Simulation summary

Q: What does GGA-PBE give for Al2GaN3 (space group Cm)?
A: The electron effective mass is 0.29 mₑ.

Experimentally, InN (Fm-3m) has a bulk modulus of 170 GPa.
Task: estimate the GGA-PBE result for B1 InN.
Answer: bulk elastic modulus 159 GPa

Task: estimate the CHGNet 0.3.0 (machine-learned potential) result for W₆MoN₇ (space group P-6m2, no. 187) ((11-20) plane strained biaxially by +3%).
Answer: volume per atom 10.6 Å³/atom

Task: estimate the GGA-PBEsol result for Cs6OI4 (space group R-3c).
Answer: formation enthalpy -1.57 eV per atom

Q: What does GGA-PBEsol give for ilmenite-type ZnSiO₃?
A: The second-order elastic constant C33 is 307.1 GPa and the second-order elastic constant C44 is 26.09 GPa.

Task: estimate the GGA-PBEsol result for Al₃P₂As (space group Imm2, no. 44).
Answer: hole conductivity effective mass (directional harmonic mean) 0.308 mₑ, polycrystalline shear modulus in the Voigt-Reuss-Hill approximation 43.65 GPa, Hill-averaged Young's modulus 111.2 GPa, Poisson's ratio (Hill) 0.274 and calculated Vickers hardness (empirical relation) 6.592 GPa

Task: estimate the revPBE result for B2 MnRh ((001) plane strained biaxially by +1%).
Answer: total magnetic moment per atom 2.05 μ_B/atom

Task: estimate the GGA-PBEsol result for Al₂Cu (space group P-3m1, no. 164).
Answer: N(E) within ~0.2 eV of E_F 0.233 states/eV per atom and average Fermi velocity 10.52 10⁵ m/s

Q: What does GGA-PBE give for Mo2Ti2CN (space group Pm)?
A: The N(E) within ~0.2 eV of E_F is 0.586 states/eV per atom.

Task: estimate the GGA-PBEsol result for Fe₃Co₂Ni (space group Cmmm, no. 65) (+3% strain applied along the [100] axis).
Answer: d_max from Fe to its first coordination shell 2.899 Å and ⟨ε_⊥⟩ -1.150 %

Q: What does PBE+U give for Mg₃GdP₂As (space group P6₃/mmc, no. 194)?
A: The maximum site-projected spin moment is 6.880 Bohr magnetons.

Q: What does GGA-PBEsol give for K₂Sn₂Se₅ (space group C2/c, no. 15) (at a pressure of 3 GPa)?
A: The hole conductivity effective mass (directional harmonic mean) is 0.859 mₑ.